First-principles data

revTPSS run on orthorhombic strontium monosilicide (Cmcm, no. 63) finished: atomic volume = 27.4 Å³ per atom; vs experiment: volume 27.64 Å³/atom (diffraction)
DFT-LDA run on L11 CuPt finished: atomic volume = 13.1 Å³ per atom